Simulation summary

tetragonal AuPt (P4/mmm), (110) surface, t_film = 11.9 Å | GGA-PBEsol | γ_surf: 1.69 J/m^2
monoclinic In5GaAlN7 (Cm), arsenic-on-nitrogen substitution (site 2 of 7), 1 in every 21 substituted | SevenNet-0 (machine-learned potential) | substitutional energy: 1.69 eV
wolframite-type scandium orthotantalate (P2/c), (001) surface, t_film = 7.6 Å | HSE03 | theoretical electronic band gap: 4.24 eV
Y3Sc2InN6 (Pmm2), neutral N vacancy (site 4 of 6), 24-atom cell, from the pure elements | GGA-PBEsol | formation energy E_f: 2.42 eV
hexagonal zirconium(IV) selenide (ZrSe2) (P63/mmc) | PBE+D3(BJ) (remark: doubtful) | D(E) averaged from about 0.2 eV below to about 0.2 eV above EF: 0.223 states/eV per atom
AlBN2 (Pmc21), Pb substituting for Al, 1 in 8 | PBE+D3(BJ) | total spin magnetic moment of the cell: 0.999 μ_B | largest on-site spin moment: 0.142 μ_B
monoclinic Tl2Ti2AsPSe10 (Cm) | PBE0 | theoretical electronic band gap: 2.34 eV
tetragonal ordered Sc0.8In0.2N (I4/m), aluminum-on-scandium substitution, 1 in every 12 substituted | GGA-PBE | lattice parameter a: 7.178 Å | unit-cell edge length c: 4.526 Å | average bond length at the dopant site (6 nearest neighbors): 2.177 Å | relative change in volume per atom: -1.528 %
hexagonal Re3As2S3 (P-62m), neutral sulfur-on-rhenium antisite, 24-atom supercell, elemental reference states | PET-OMAD-S (machine-learned potential) | formation energy E_f: 0.45 eV
rhombohedral BiSbSeTe2 (R3m), atomically thin sheet, 2L | PBEsol+D3 (remark: doubtful) | conduction band minimum below the vacuum level: 4.23 eV
monoclinic Ti2IrPtSi4 (Pm), hafnium-on-titanium substitution (site 1 of 2), doped with 12.5% hafnium, biaxially strained by +1.5% in the ordered crystal's own (100) plane | GGA-PBE | D(E) averaged from about 0.4 eV below to about 0.4 eV above EF: 0.457 states/eV per atom
trigonal NbMoCN (P3m1) | GGA-PBE | D(E) averaged from about 0.4 eV below to about 0.4 eV above EF: 0.368 states/eV per atom
trigonal Al2Ni (P-3m1) | r²SCAN | theoretical electronic band gap: 0.00 eV
rhombohedral Zn2PBr (R3m) | PBE+D3(BJ) | volume: 23.3 Å^3/atom
palladium diarsenide (PdAs2), film with its surfaces parallel to the (001) planes, approximately 9 Å thick | GGA-PBEsol | lattice parameter a: 5.998 Å | length of lattice vector b: 5.998 Å | mean nearest-neighbour distance: 2.438 Å | thickness between the outermost atoms: 7.023 Å
RuRhCoAl3 (Amm2), (010) surface, 8.3 Å film | GGA-PBE | work function φ: 4.58 eV
monoclinic ordered W0.5Mo0.5SSe (Pm), atomically thin sheet, 3L | PBE+D3(BJ) | mean nearest-neighbour distance: 2.446 Å | thickness between the outermost atoms: 15.73 Å | mean interlayer spacing ⟨d⟩: 6.237 Å
Sn2SSe3 (Pm), sheet, 1 layer | PBE+D3(BJ) | E_form: -0.31 eV atom⁻¹
SrCa2F6 (I4/mmm), neutral Sr vacancy, 36-atom cell | LDA | total spin magnetic moment of the cell: 2 μ_B | largest on-site spin moment: 0.194 μ_B
orthorhombic HfWO4 (Pmn21) | r²SCAN (remark: doubtful: it includes the strain energy of another functional's geometry) | E_form: -2.73 eV atom⁻¹
MnCoB4 (Pmm2) | GGA-PBEsol | volume: 7.6 Å^3/atom
monoclinic VSnSe4 (C2/m) | PBE+D3(BJ) | E_form: -0.44 eV atom⁻¹
4H-cadmium diiodide, atomically thin sheet, 1 ML | HSE06@PBE | theoretical electronic band gap: 3.30 eV; vs measured: CdI2 (P63mc): band gap 3.2 eV (an indirect gap, at an unstated temperature, by optical absorption, on a single crystal)
orthorhombic ordered Sn0.125Si0.375Ge0.5 (Amm2), neutral silicon-on-tin antisite, biaxially strained by -2% in the (001) plane, supercell of 32 atoms, pure-element chemical potentials | SCAN (remark: doubtful: it includes the strain energy of another functional's geometry) | formation energy E_f: -0.33 eV
trigonal NaBaBi (P31m), neutral vacant bismuth site (next to 6 Ba and 3 Na), periodic cell with 27 atoms | HSEsol (remark: doubtful) | total spin magnetic moment of the cell: 1 μ_B
Li2MnSiO4 (Fmm2), neutral O vacancy (site 2 of 2), 32-atom cell | PBE+U | total spin magnetic moment of the cell: 0.000 μ_B | largest on-site spin moment: 4.720 μ_B
orthorhombic iron diantimonide (FeSb2) (Pnnm), (010) surface, t_film = 9.6 Å | GGA-PBEsol (remark: doubtful) | D(E) averaged from about 0.2 eV below to about 0.2 eV above EF: 0.845 states/eV per atom
tetragonal WAs (I41md), (110) surface, t_film = 4.7 Å | LDA | D(E) averaged from about 0.2 eV below to about 0.2 eV above EF: 0.594 states/eV per atom
trigonal Hf2TiCN2 (P3m1), phosphorus-on-carbon substitution, 1 in every 4 substituted | PET-OMat-S (machine-learned potential) | substitutional energy: 1.28 eV
orthorhombic PtSi (Pnma), (100) surface, 8.5 Å film | GGA-PBE | γ_surf: 1.46 J/m^2
trigonal Ga3PAsSb (P3m1), (11-20) surface, t_film = 8.2 Å | WC | ionization energy: 4.92 eV
orthorhombic magnesium silicon nitride, (010) surface, t_film = 16.2 Å | GGA-PBE | theoretical electronic band gap: 3.00 eV; vs measured: bulk MgSiN2 (wurtzite-type superstructure, orthorhombic, Pna21): band gap 5.6 eV (powder, X-ray absorption and emission spectroscopy)